When Hf2ZrNbO8 (#21) is calculated with PBE, the formation energy per atom is -3.2 eV/atom. We ran PET-OMat-S+D3(BJ) (machine-learned potential) on a 2D sheet of Sb4Se3Te3 (#6) (1L nanosheet) and found that its formation energy per atom is -0.1 eV/atom. When BPC2 (#17) is calculated with PET-OMat-S (machine-learned potential), the formation energy per atom is 0.2 eV/atom. We ran MACE-MPA-0 (machine-learned potential) on a 2D sheet of SnSb2Te4 (#166) (1L nanosheet) (remark: doubtful: it includes the strain energy of another functional's geometry) and found that its formation energy per atom is -0.2 eV/atom. We ran PBEsol on RhCo (P-6m2) and found that its formation energy per atom is 0.1 eV/atom. When Th2SiGe (#26) is calculated with r²SCAN, the formation energy per atom is -0.8 eV/atom. When TiNbO4 (#65) is calculated with PBEsol, the formation energy per atom is -2.9 eV/atom. When Cd4Zn4Se3Te5 (#6) is calculated with PBE (remark: doubtful: it includes the strain energy of another functional's geometry), the formation energy per atom is -0.5 eV/atom. When Mg2SnPBr3 (P4/mmm) is calculated with r²SCAN, the formation energy per atom is -1.0 eV/atom. When La4ScAlLu2O12 (#8) is calculated with PBE, the formation energy per atom is -3.3 eV/atom. We ran SCAN on PbCdSeTe (#160) (remark: doubtful: it includes the strain energy of another functional's geometry) and found that its formation energy per atom is -0.5 eV/atom. We ran r²SCAN+rVV10 on SrSi2-type barium disilicide and found that its formation energy per atom is -0.5 eV/atom. In the lab, BaSi2 (Pnma) shows a formation enthalpy of -140 kJ/mol (powder, Knudsen effusion vapour pressures). When In2Si2O7 (Fd-3m) is calculated with PBE+D3(BJ) (remark: doubtful: it includes the strain energy of another functional's geometry), the formation energy per atom is -2.2 eV/atom. We ran rSCAN on a 2D sheet of Al6Te2SSe3 (remark: doubtful: it includes the strain energy of another functional's geometry) and found that its formation energy per atom is -0.7 eV/atom. We ran RPBE on wurtzite aluminum antimonide (remark: doubtful: it includes the strain energy of another functional's geometry) and found that its formation energy per atom is -0.2 eV/atom. In the lab, AlSb (cubic, F-43m) shows a formation enthalpy of -50.2 kJ/mol (298 K). We ran MACE-MPA-0 (machine-learned potential) on SnSiSe4 (#14) and found that its formation energy per atom is -0.1 eV/atom. When a 2D sheet of HfSnSe2Te2 (#6) (1L nanosheet) is calculated with r²SCAN+D3(BJ), the formation energy per atom is -0.7 eV/atom. When MoSeTe (#11) is calculated with PBE+D3(BJ), the formation energy per atom is -0.5 eV/atom. When CsBSe3 (#14) is calculated with SevenNet-0 (machine-learned potential), the formation energy per atom is -0.6 eV/atom. When Bi2Sb4Te9 (#12) is calculated with PET-OMat-S+D3(BJ) (machine-learned potential), the formation energy per atom is -0.2 eV/atom. When Sn4S5Se3 (Pm) is calculated with PBE+D3(BJ), the formation energy per atom is -0.5 eV/atom. We ran LDA on a 2D sheet of Ge2SSe (#26) (1L nanosheet) (remark: doubtful: it includes the strain energy of another functional's geometry) and found that its formation energy per atom is -0.2 eV/atom. When Hf2Ti2N4BrCl3 (Pm) is calculated with SevenNet-0+D3(BJ) (machine-learned potential), the formation energy per atom is -1.8 eV/atom. When GaAl (#8) is calculated with PBE (remark: doubtful: it includes the strain energy of another functional's geometry), the formation energy per atom is 0.1 eV/atom.